formula; space group; case; method; remark; highest phonon wavenumber at q = 0 (without LO–TO splitting) [cm⁻¹]; experiment
NbTiGe; No. 139; -; r2SCAN; without LO-TO splitting; 381; -
Al5P2As2Sb; No. 160; -; LDA; without LO-TO splitting; 449; -
Tl2ICl; Amm2; +1% biaxial strain in the (001) plane; r²SCAN+rVV10; without LO-TO splitting; 110; -
Nb4AsP3; Pmm2; -4.5% biaxial strain in the (001) plane, other dimensions held; PET-MAD-S 1.6 (machine-learned potential); without LO-TO splitting; 435; -
V2S3; No. 167; external pressure of 6 GPa; PBEsol; without LO-TO splitting; 472; -
Ba2Au2CoO2Se2; No. 139; lattice parameters set to Ba2Ag2CoO2Se2 values; r2SCAN; "doubtful: a control may not isolate what it is meant to, or may not be quite as described; without LO-TO splitting"; 364; -
RuAg; No. 221; -; HSE06; without LO-TO splitting; 226; -
Cd4BeTe5; No. 160; +2% uniaxial deformation along [0001], cell otherwise fixed; r2SCAN; without LO-TO splitting; 447; -
AgHfPd; No. 129; -; SevenNet-l3i5 (machine-learned potential); without LO-TO splitting; 149; -
Fr2WOCl5; No. 107; external pressure of 2 GPa; PBEsol; without LO-TO splitting; 943; -
Nb5Hf; No. 12; -; PET-OMat-S (machine-learned potential); without LO-TO splitting; 190; -
NaC; P-62m; -; r2SCAN; without LO-TO splitting; 1921; NaC (I41/acd): highest zone-centre phonon = 1845 cm⁻¹ (powder, Raman)
SrAgSi; No. 119; -; PET-MAD-S 1.6 (machine-learned potential); without LO-TO splitting; 349; -
Hg2STe; I-42d; -; PBEsol; without LO-TO splitting; 252; -
Mo3Rh2Pt; No. 187; -; MACE-MPA-0 (machine-learned potential); without LO-TO splitting; 190; -
Ga2Al2BAs5; No. 160; -; r2SCAN; without LO-TO splitting; 641; -
Hf5Ni; P4/mmm; -; r2SCAN; without LO-TO splitting; 147; -
MgHgBeS3; No. 44; -3% isotropic strain within the (001) plane; PET-OMAD-S (machine-learned potential); without LO-TO splitting; 558; -
ZrTi2Se6; No. 164; -; r²SCAN+D3(BJ); without LO-TO splitting; 299; -
Ba2SeH2; No. 139; -; HISS; without LO-TO splitting; 882; -
NaAgHgSiTe4; I-4; -; HSE06; without LO-TO splitting; 356; -
Ca4As2BrI; No. 166; -; PBEsol; without LO-TO splitting; 234; -
RuPtGeSi; No. 26; -; PBEsol; without LO-TO splitting; 428; -
Lu3Zr; No. 221; lattice parameters set to Sc3Zr values; r2SCAN; without LO-TO splitting; 147; -
Ni2CuAl3; No. 65; -; HSE06; without LO-TO splitting; 337; -
CaScLi2Ga2; No. 164; -; PBEsol; without LO-TO splitting; 407; -
ordered In0.5Al0.5N; No. 156; external pressure of 6 GPa; PBEsol; without LO-TO splitting; 742; -
Ti2MoSn; Cmcm; -; PBEsol; without LO-TO splitting; 311; -
Al6MoWCo4; No. 139; lattice parameters set to Ti6MoWCo4 values; r2SCAN; without LO-TO splitting; 404; -
KYRuH6; No. 216; -; N12; without LO-TO splitting; 1813; -
ZrNi2Ag3; No. 191; -; HSE03; without LO-TO splitting; 322; -
RbAu2PSe4; No. 23; -; PBEsol; without LO-TO splitting; 409; -